Calculated properties

At the DFT-PBE level, hydrophilite (calcium chloride) (+1.2% biaxial strain in the (010) plane) (remark: doubtful: the cell may not be fully relaxed) shows an ε(0) of 7.3. When unstrained CaCl2 (deformed rutile, Pnnm) is measured, the static permittivity is 10.5.
According to PBE+D3(BJ), Ge3N4 (space group P31c) (remark: doubtful: it includes the strain energy of another functional's geometry) has an E_f of -0.10 eV per atom. In the lab, Ge3N4 (phase not stated) shows a formation enthalpy of -61.9 kJ/mol (298 K).
According to DFT (r2SCAN), InGaAlP3 (space group Cm) (+1.6% biaxial strain in the (100) plane, other dimensions held) has a calculated minimum vertical band gap of 1.913 eV.
According to rigid-ion Morse (force field), MnCr2O4 (manganese chromite) (space group F-43m) (+1% biaxial strain in the (001) plane) has a total energy per atom referenced to zero strain of 1.142 meV/atom and an average of the two in-plane principal stresses (tension taken as positive) of 1.654 GPa.
At the PET-OMat-S (machine-learned potential) level, a sheet of Sb2SeTe2 (-1% biaxial strain in its plane) (remark: without LO-TO splitting) shows a highest Γ-point phonon frequency of 179 1/cm.
At the HSE06@PBE level, ordered NaCl0.6I0.4 (space group C2/m) (+1% biaxial strain in the (001) plane) shows a calculated bandgap energy of 4.37 eV.
According to MACE-MPA-0 (machine-learned potential), TaTi3Si2Ge2 (space group Pmmm) (-4.5% biaxial strain in the (100) plane) has a total energy per atom referenced to zero strain of 36.71 meV/atom and an average of the two in-plane principal stresses (tension taken as positive) of -8.424 GPa.
According to DFT (LDA), a freestanding sheet of Ga3TeSeS (+0.75% biaxial strain in its plane) has a CBM effective mass of 0.18 m₀.
At the SevenNet-l3i5 (machine-learned potential) level, Li2YInO4 (space group I-4m2) shows a lowest q = 0 optical phonon frequency ν_opt (minus sign if imaginary) of -57.90 1/cm.
According to WC, Os2CdZn4Ga (space group R-3m) has a density of electronic states g(E) within roughly 0.2 eV on either side of the Fermi level of 0.391 states/eV per atom.
At the DFT-PBE level, double perovskite Ba2ScNbO6 shows a Debye temperature from elastic constants of 536.4 K.
According to DFT (LDA), GeSi2N4 (space group Pm) (-3.6% biaxial strain in the (100) plane) has a volume per atom of 10.4 Å3/atom.
According to PBE+D3(BJ), ReSSe (space group P63mc) has a mass density of 9.213 g/cm³, a mean distance to the closest neighbouring atom of 2.438 Å, an a of 3.131 Å, a unit-cell parameter c of 12.62 Å and an average Re-site bond length (6 nearest neighbors) of 2.474 Å.
At the PET-MAD-S 1.6+D3(BJ) (machine-learned potential) level, Y2Sc3N5 (space group C2/m) (+3% biaxial strain in the (100) plane, other dimensions held) shows a total energy per atom referenced to zero strain of 28.20 meV/atom and an average of the two in-plane principal stresses (tension taken as positive) of 11.23 GPa.
At the r2SCAN+D3(BJ) level, CuInCl4 (space group R-3m) shows a calculated bandgap energy of 0.67 eV.
At the DFT (r2SCAN) level, ordered ZnTe0.75S0.25 (space group Cm) shows a volume per atom of 26.2 Å3/atom.
According to GFN1-xTB (tight binding), ordered In0.5Ga0.5N (space group Cm) (+1.5% uniaxial strain along [010]) has a total energy per atom referenced to zero strain of 1.107 meV/atom and a σ_uniaxial (tensile > 0) of 1.587 GPa.
According to PET-MAD-S 1.6 (machine-learned potential), C11b tungsten disilicide (-1.2% biaxial strain in the (001) plane) (remark: without LO-TO splitting) has a highest Γ-point phonon frequency of 455 1/cm. Experiment gives WSi2 (I4/mmm) a highest zone-centre phonon of 450 cm⁻¹ (film, Raman scattering).
At the DFT-PBEsol level, Al2Ga2P3As (space group Pm) (at 1.5 GPa) (remark: doubtful) shows a CBM effective mass of 0.30 m₀.
At the mBJ level, TaSbO5 (space group Cmcm) shows a hole effective mass mh* harmonically averaged over directions of 2.961 m₀.
According to DFT-PBEsol, HfSiC2 (space group P63mc) (-1.5% biaxial strain in the (0001) plane) has a total energy per atom referenced to zero strain of 5.331 meV/atom and an average of the two in-plane principal stresses (tension taken as positive) of -4.402 GPa.
At the DFT (r2SCAN) level, CuAu-ordered GaAlN2 (space group P-4m2) (-1% uniaxial strain along [001]) shows a total energy per atom referenced to zero strain of 0.585 meV/atom and a σ_uniaxial (tensile > 0) of -1.718 GPa.
At the GFN1-xTB (tight binding) level, AlB3N3P (space group Cm) (+2% biaxial strain in the (001) plane) shows a calculated bandgap energy of 0.73 eV.
At the DFT-PBE level, Li8VO6 (space group R-3) (+1.5% biaxial strain in the (0001) plane) shows a maximum site-projected spin moment of 1.069 μ_B.